Ta3AlC2 MAX phase: theory against experiment

### Lattice constant c
| source | value | notes |
|---|---|---|
| DFT (PBE) | 19.27 Å | calculated |
| r2SCAN meta-GGA | 19.2 Å | calculated |
| DFT (PBEsol) | 19.14 Å | calculated |
| DFT-LDA | 19.01 Å | calculated |
| expt. | 19.16 Å | - |

### Lattice constant a
| source | value | notes |
|---|---|---|
| DFT (PBEsol) | 3.077 Å | calculated |
| DFT-LDA | 3.064 Å | calculated |
| DFT (PBE) | 3.101 Å | calculated |
| r2SCAN meta-GGA | 3.09 Å | calculated |
| expt. | 3.1 Å | 293 K, diffraction |
| expt. | 3.09 Å | - |
| expt. | 3.09 Å | 293 K, diffraction |

### Density
| source | value | notes |
|---|---|---|
| r2SCAN meta-GGA | 12.45 g/cm³ | calculated |
| DFT (PBEsol) | 12.58 g/cm³ | calculated |
| DFT-LDA | 12.76 g/cm³ | calculated |
| DFT (PBE) | 12.28 g/cm³ | calculated |
| r²SCAN+rVV10 | 12.52 g/cm³ | calculated |
| rev-vdW-DF2 | 12.43 g/cm³ | calculated |
| expt. | 12.2 g/cm³ | theoretical density from lattice parameters |